DFT results

## Ti3VAl2N2 [P3m1]
DFT (r2SCAN) results
unit cell dimension a: 2.942 Å
c-axis lattice parameter: 13.50 Å
volumetric mass density: 4.535 g/cm^3
⟨dNN⟩: 2.232 Å

## V3Zn6Al2Ga [C2/m, #12]
DFT (r2SCAN) results
unit cell dimension a: 9.392 Å
cell length b: 5.325 Å
c-axis lattice parameter: 6.585 Å
volumetric mass density: 6.747 g/cm^3
⟨dNN⟩: 2.655 Å
conventional unit cell angle β: 91.48 °

## Ba3HfZrTiO9 [P3m1, #156], -1% biaxial strain in the (0001) plane
hybrid DFT (HSE06) results
unit cell dimension a: 5.755 Å
c-axis lattice parameter: 7.174 Å
volumetric mass density: 7.049 g/cm^3
⟨dNN⟩: 2.187 Å
shortest Ti–neighbor distance in the first coordination shell: 1.974 Å
longest Ti–X distance (X = first-shell neighbor): 1.977 Å

## Zr3PdAl3Ge2 [P-62m, #189]
DFT (PBEsol) results
unit cell dimension a: 6.765 Å
c-axis lattice parameter: 3.889 Å
volumetric mass density: 6.531 g/cm^3
⟨dNN⟩: 2.650 Å

## Au2CdSiTe4 [I-42m]
DFT (r2SCAN) results
unit cell dimension a: 6.327 Å
c-axis lattice parameter: 12.35 Å
volumetric mass density: 7.019 g/cm^3
⟨dNN⟩: 2.641 Å

## AuAg2In [I4/mmm, #139]
DFT (r2SCAN) results
unit cell dimension a: 4.110 Å
c-axis lattice parameter: 8.694 Å
volumetric mass density: 11.93 g/cm^3
⟨dNN⟩: 2.906 Å

## Al2InGa [P4/mmm, #123]
DFT (r2SCAN) results
remark: doubtful: the k-mesh, or the interpolation on it, may be too coarse
unit cell dimension a: 3.010 Å
c-axis lattice parameter: 8.340 Å

## NbRh2Hg [I4/mmm], +1% biaxial strain in the (001) plane
DFT (r2SCAN) results
unit cell dimension a: 4.187 Å
c-axis lattice parameter: 7.325 Å
volumetric mass density: 12.91 g/cm^3
⟨dNN⟩: 2.782 Å
shortest Nb–neighbor distance in the first coordination shell: 2.782 Å
longest Nb–X distance (X = first-shell neighbor): 2.961 Å

## Cs4Pt2S2TeSe [Cm, #8], at 6 GPa
DFT (r2SCAN) results
unit cell dimension a: 8.174 Å
cell length b: 10.32 Å
c-axis lattice parameter: 7.471 Å
volumetric mass density: 7.070 g/cm^3
⟨dNN⟩: 2.795 Å
shortest Se–neighbor distance in the first coordination shell: 2.460 Å

## LaYRhGe [Amm2, #38]
DFT (PBEsol) results
unit cell dimension a: 4.325 Å
cell length b: 4.312 Å
volumetric mass density: 7.276 g/cm^3

## PdNi2Sn4 [R-3m], at 8 GPa
DFT (r2SCAN) results
unit cell dimension a: 4.067 Å
c-axis lattice parameter: 26.28 Å
volumetric mass density: 9.247 g/cm^3
⟨dNN⟩: 2.565 Å
shortest Pd–neighbor distance in the first coordination shell: 2.597 Å
longest Pd–X distance (X = first-shell neighbor): 2.715 Å

## wurtz-stannite Ag2CdSiS4, -2.4% biaxial strain in the (010) plane
DFT (r2SCAN) results
unit cell dimension a: 7.465 Å
cell length b: 7.252 Å
c-axis lattice parameter: 6.448 Å
volumetric mass density: 4.609 g/cm^3
⟨dNN⟩: 2.276 Å
shortest Si–neighbor distance in the first coordination shell: 2.122 Å
experimental value: Ag2CdSiS4 (Pmn21): a = 7.957 Å (single crystal, 294 K, single-crystal X-ray diffraction, on the paper's own axes)

## MgZr3 [I4/mmm, #139]
DFT (r2SCAN) results
unit cell dimension a: 4.438 Å
c-axis lattice parameter: 9.142 Å
volumetric mass density: 5.496 g/cm^3
⟨dNN⟩: 3.138 Å
shortest Mg–neighbor distance in the first coordination shell: 3.138 Å
longest Mg–X distance (X = first-shell neighbor): 3.185 Å

## GaAl2P3 [C2221, #20]
DFT (r2SCAN) results
unit cell dimension a: 5.470 Å
cell length b: 16.41 Å
c-axis lattice parameter: 5.471 Å
volumetric mass density: 2.929 g/cm^3
⟨dNN⟩: 2.368 Å

## paraguanajuatite (Bi2Se3), -3% uniaxial strain along [0001]
r²SCAN+D3(BJ) results
unit cell dimension a: 4.168 Å
c-axis lattice parameter: 28.39 Å
volumetric mass density: 7.636 g/cm^3
⟨dNN⟩: 2.895 Å
shortest Bi–neighbor distance in the first coordination shell: 2.852 Å
longest Bi–X distance (X = first-shell neighbor): 3.069 Å
experimental value: unstrained Bi2Se3 (R-3m): density 7500 kg/m³; unstrained Bi2Se3 (Sb2Te3 type, R-3m): a = 4.14, c = 28.6 Å

## TaNb3Ni2 [Amm2, #38]
DFT (r2SCAN) results
unit cell dimension a: 3.566 Å
cell length b: 4.200 Å
c-axis lattice parameter: 12.33 Å
volumetric mass density: 10.38 g/cm^3
⟨dNN⟩: 2.605 Å
shortest Ni–neighbor distance in the first coordination shell: 2.595 Å

## anorpiment (As2S3)
rVV10 results
unit cell dimension a: 5.888 Å
cell length b: 8.815 Å
c-axis lattice parameter: 10.20 Å
volumetric mass density: 3.240 g/cm^3
⟨dNN⟩: 2.306 Å
experimental value: a = 5.758, b = 8.717, c = 10.268 Å (single crystal, single-crystal X-ray diffraction, on the paper's own axes); As2S3 (phase not stated): density 3.43 g/cm³ (300 K)

## Hf2TiCN2 [I4/mmm, #139]
DFT (r2SCAN) results
unit cell dimension a: 3.138 Å
c-axis lattice parameter: 13.66 Å
volumetric mass density: 10.98 g/cm^3
⟨dNN⟩: 2.201 Å

## Ti2CuGe [P4/mmm, #123]
DFT (r2SCAN) results
unit cell dimension a: 3.939 Å
c-axis lattice parameter: 3.786 Å
volumetric mass density: 6.555 g/cm^3
⟨dNN⟩: 2.732 Å
shortest Ti–neighbor distance in the first coordination shell: 2.732 Å
longest Ti–X distance (X = first-shell neighbor): 2.785 Å

## Li2HgSnSeTe3 [Cm, #8], +2.4% uniaxial strain along [010]
hybrid DFT (HSE06) results
unit cell dimension a: 8.793 Å
cell length b: 9.171 Å
c-axis lattice parameter: 7.576 Å
volumetric mass density: 5.274 g/cm^3
⟨dNN⟩: 2.648 Å
shortest Se–neighbor distance in the first coordination shell: 2.537 Å

## Zn3MoO6 [R3, #146], +1% biaxial strain in the (0001) plane
DFT (r2SCAN) results
unit cell dimension a: 5.235 Å
c-axis lattice parameter: 13.88 Å
volumetric mass density: 5.867 g/cm^3
⟨dNN⟩: 1.895 Å
shortest Mo–neighbor distance in the first coordination shell: 1.805 Å
longest Mo–X distance (X = first-shell neighbor): 1.805 Å

## zinc-blende SiGe, at 1.5 GPa
DFT (r2SCAN) results
unit cell dimension a: 5.512 Å
volumetric mass density: 3.994 g/cm^3
⟨dNN⟩: 2.387 Å
shortest Ge–neighbor distance in the first coordination shell: 2.387 Å
longest Ge–X distance (X = first-shell neighbor): 2.387 Å
relative volume change: -1.684 %

## CdHgO2 [P63/mmc]
DFT (r2SCAN) results
unit cell dimension a: 3.490 Å
c-axis lattice parameter: 12.46 Å
volumetric mass density: 8.721 g/cm^3

## In2Ga2AsP2Sb [P2], +2% biaxial strain in the (100) plane
DFT (r2SCAN) results
unit cell dimension a: 5.760 Å
cell length b: 6.050 Å
c-axis lattice parameter: 6.008 Å
volumetric mass density: 4.979 g/cm^3
⟨dNN⟩: 2.508 Å
shortest In–neighbor distance in the first coordination shell: 2.589 Å

## Y3Sc2In2N7 [I4/mmm, #139]
hybrid DFT (HSE06) results
unit cell dimension a: 3.350 Å
c-axis lattice parameter: 32.75 Å
volumetric mass density: 6.184 g/cm^3
⟨dNN⟩: 2.267 Å

## Si3Se4 [Pbam, #55], +1.6% uniaxial strain along [010]
DFT (r2SCAN) results
unit cell dimension a: 8.193 Å
cell length b: 10.85 Å
c-axis lattice parameter: 3.604 Å
volumetric mass density: 4.151 g/cm^3
⟨dNN⟩: 2.450 Å
shortest Si–neighbor distance in the first coordination shell: 2.428 Å

## WPt5 [P2/m, #10]
DFT (r2SCAN) results
unit cell dimension a: 3.922 Å
cell length b: 3.981 Å
c-axis lattice parameter: 6.203 Å
volumetric mass density: 20.95 g/cm^3
⟨dNN⟩: 2.717 Å
average bond length from W to its 12 closest atoms: 2.752 Å

## Ag4Cl3Br [I-42m], +1.5% uniaxial strain along [001]
DFT (r2SCAN) results
unit cell dimension a: 6.005 Å
c-axis lattice parameter: 12.28 Å
volumetric mass density: 4.632 g/cm^3
⟨dNN⟩: 2.607 Å
shortest Ag–neighbor distance in the first coordination shell: 2.592 Å
longest Ag–X distance (X = first-shell neighbor): 2.701 Å

## Sc3TiSn2N2 [P3m1, #156]
DFT (r2SCAN) results
unit cell dimension a: 3.246 Å
c-axis lattice parameter: 14.22 Å
volumetric mass density: 5.734 g/cm^3
⟨dNN⟩: 2.401 Å

## CdGaSbS [R3m, #160], -0.8% biaxial strain in the (11-20) plane
hybrid DFT (HSE06) results
unit cell dimension a: 4.247 Å
c-axis lattice parameter: 20.60 Å
volumetric mass density: 5.169 g/cm^3
⟨dNN⟩: 2.468 Å
shortest Ga–neighbor distance in the first coordination shell: 2.329 Å
longest Ga–X distance (X = first-shell neighbor): 2.616 Å

## TiPd2 [Fmmm, #69]
DFT (r2SCAN) results
unit cell dimension a: 4.587 Å
cell length b: 4.591 Å
c-axis lattice parameter: 8.676 Å
volumetric mass density: 9.478 g/cm^3
⟨dNN⟩: 2.668 Å
average bond length from Ti to its 10 closest atoms: 2.730 Å

## ScGaAl2N4 [P-42m], -3% uniaxial strain along [001]
DFT (r2SCAN) results
unit cell dimension a: 4.568 Å
c-axis lattice parameter: 4.434 Å
volumetric mass density: 4.032 g/cm^3
⟨dNN⟩: 1.935 Å
shortest Ga–neighbor distance in the first coordination shell: 1.972 Å
longest Ga–X distance (X = first-shell neighbor): 1.972 Å